{"compound": "CaCo3SiGe3O12", "space_group": "R-3", "method": "MS1", "remark": "doubtful: it includes the strain energy of another functional's geometry", "formation energy [eV atom⁻¹]": -1.81}
{"compound": "Nb4B2PtSe", "space_group": "P-6m2", "method": "MS-PBEl", "remark": "doubtful: it includes the strain energy of another functional's geometry", "formation energy [eV atom⁻¹]": -0.57}
{"compound": "ordered La2Y2Sn0.5Ge1.5O", "space_group": "Amm2", "method": "GGA-PBEsol", "formation energy [eV atom⁻¹]": -1.48}
{"compound": "Sn2BiSbTe5", "space_group": "P1", "system": "ordered P1 structure with 67% unlike-atom pairs", "method": "LAK", "remark": "doubtful: it includes the strain energy of another functional's geometry", "formation energy [eV atom⁻¹]": -0.08}
{"compound": "Ca2LaPO6", "space_group": "P21/c", "method": "r²SCAN", "formation energy [eV atom⁻¹]": -2.99}
{"compound": "Co2MnNi6", "space_group": "C2/m", "method": "HSE", "formation energy [eV atom⁻¹]": -0.15}
{"compound": "Al4Si3GeO14", "space_group": "R-3m", "method": "HSE", "formation energy [eV atom⁻¹]": -2.61}
{"compound": "Sr2CuTeO6", "space_group": "I4/m", "method": "r2SCAN+rVV10", "remark": "doubtful: it includes the strain energy of another functional's geometry", "formation energy [eV atom⁻¹]": -2.15}
{"compound": "kawazulite (Bi2SeTe2)", "method": "optB88-vdW", "formation energy [eV atom⁻¹]": -0.34, "experimental value": "formation enthalpy = -101.6 kJ/mol (powder, 298 K, EMF of concentration cells)"}
{"compound": "Pb2MgSnS4", "space_group": "Pmm2", "method": "GGA-PBEsol", "formation energy [eV atom⁻¹]": -0.70}
{"compound": "La2C2P4ClF", "space_group": "Pm", "method": "N12", "formation energy [eV atom⁻¹]": -0.78}
{"compound": "La2Pd3CuGa4", "space_group": "P-4m2", "method": "PET-OMAD-S (machine-learned potential)", "remark": "doubtful: it relaxed to a cell whose proportions differ from the given one's by over 8%", "formation energy [eV atom⁻¹]": -0.70}
{"compound": "ordered ZnSn0.5Ge0.5N2", "space_group": "Pmn21", "method": "PET-MAD-S 1.6 (machine-learned potential)", "formation energy [eV atom⁻¹]": -0.25}
{"compound": "BaLuCuFeO5", "space_group": "P4mm", "method": "GGA-PBEsol", "remark": "not the ground state", "formation energy [eV atom⁻¹]": -2.17}
{"compound": "ordered Al0.25Ga0.75As0.25Sb0.75", "space_group": "P3m1", "method": "r²SCAN", "formation energy [eV atom⁻¹]": -0.25}
{"compound": "ordered ZrSe0.75Te1.25", "space_group": "Cm", "method": "r2SCAN+rVV10", "formation energy [eV atom⁻¹]": -1.10}
{"compound": "BaLuLiTe3", "space_group": "P21/m", "method": "r²SCAN", "formation energy [eV atom⁻¹]": -1.68}
{"compound": "HgCu8", "space_group": "I4/mmm", "method": "SevenNet-l3i5 (machine-learned potential)", "formation energy [eV atom⁻¹]": 0.08}
{"compound": "Ta4ReWMnFe", "space_group": "Pmm2", "method": "GGA-PBEsol", "formation energy [eV atom⁻¹]": -0.21}
{"compound": "Ni3Cu5", "space_group": "P4mm", "method": "r²SCAN", "formation energy [eV atom⁻¹]": 0.04}
{"compound": "CaAu3Ni2", "space_group": "P6/mmm", "method": "r²SCAN", "formation energy [eV atom⁻¹]": -0.25}
{"compound": "SrWF6", "space_group": "R-3m", "method": "LDA", "remark": "doubtful: it includes the strain energy of another functional's geometry", "formation energy [eV atom⁻¹]": -3.05}
{"compound": "CaMg5Se6", "space_group": "C2/m", "method": "PET-OMat-S (machine-learned potential)", "formation energy [eV atom⁻¹]": -1.35}
{"compound": "LiTiIrSn", "space_group": "F-43m", "method": "GGA-PBEsol", "formation energy [eV atom⁻¹]": -0.72}
{"compound": "Zr2Ag", "space_group": "I4/mmm", "method": "MACE-MPA-0 (machine-learned potential)", "formation energy [eV atom⁻¹]": -0.11}
{"compound": "WMnFeZn", "space_group": "F-43m", "method": "OFR2", "formation energy [eV atom⁻¹]": 0.09}
{"compound": "CaCuSb", "space_group": "P63/mmc", "method": "PET-MAD-S 1.6 (machine-learned potential)", "formation energy [eV atom⁻¹]": -0.79}
{"compound": "ordered Sr2Zn0.5Cd0.5Pb2OS6", "space_group": "P-4", "method": "r²SCAN", "formation energy [eV atom⁻¹]": -1.17}
{"compound": "Ag2B2SSe3", "space_group": "C2", "system": "C2 order with 33% unlike pairs", "method": "r²SCAN", "formation energy [eV atom⁻¹]": -0.18}
{"compound": "CuZn7", "space_group": "R-3m", "method": "SevenNet-0 (machine-learned potential)", "formation energy [eV atom⁻¹]": -0.03}
{"compound": "Co2Pt2Ni", "space_group": "Imm2", "method": "PET-OMat-S (machine-learned potential)", "formation energy [eV atom⁻¹]": -0.04}
{"compound": "KBaHgBi", "space_group": "F-43m", "method": "HSE", "formation energy [eV atom⁻¹]": -0.70}